Computed values

DFT-PBEsol predicts that SrGaSiH (space group P3m1) (-2% biaxial strain in the (0001) plane) has a cell volume per atom of 17.6 Å³/atom. Measurements on unstrained SrGaSiH (P3m1) find a volume of 19.00 Å³/atom (diffraction). DFT-PBEsol predicts that sinoite (Si₂N₂O) (1.5 GPa) has a cell volume per atom of 11.9 Å³/atom. When Si2N2O (Cmc21) at ambient pressure is measured, the volume is 11.82 Å³/atom (diffraction). DFT-PBEsol predicts that α-quartz SiO2 (space group P3121) has a cell volume per atom of 12.9 Å³/atom. In the lab, it shows a volume of 12.56 Å³/atom (diffraction). DFT-r2SCAN gives rhombohedral GeTe a cell volume per atom of 27.9 Å³/atom. As measured, GeTe (Fm-3m) has a volume of 27.16 Å³/atom (diffraction). PET-OMAD-S (machine-learned potential) gives cubic SrF2 (space group Fm-3m) (at 5 GPa) a cell volume per atom of 15.0 Å³/atom. Experimentally, SrF2 (Fm-3m) at ambient pressure has a volume of 15.54 Å³/atom (diffraction). DFT-PBEsol predicts that rhombohedral ordered Hg₀.₅Mg₀.₅S (space group R3m, no. 160) has a cell volume per atom of 24.0 Å³/atom. rSCAN gives trigonal Al₂Ni (space group P3̄m1, no. 164) a cell volume per atom of 13.5 Å³/atom. PBE+D3(BJ) gives tetragonal ordered Al₀.₅Ga₀.₅N (space group P4̄m2, no. 115) a cell volume per atom of 11.0 Å³/atom. GFN1-xTB (tight binding) gives B3 AlAs a cell volume per atom of 21.7 Å³/atom. Measurements on it find a volume of 22.67 Å³/atom (diffraction). DFT-PBEsol predicts that AlBAs2 (space group P-4m2) has a cell volume per atom of 18.0 Å³/atom. DFT-r2SCAN gives B2 CuPd a cell volume per atom of 13.2 Å³/atom. Measurements on it find a volume of 13.34 Å³/atom (diffraction). BLYP gives cubic BAs (space group F-43m) (-0.8% biaxial strain in the (111) plane) a cell volume per atom of 14.3 Å³/atom. Experiment gives unstrained BAs (F-43m) a volume of 13.63 Å³/atom (diffraction).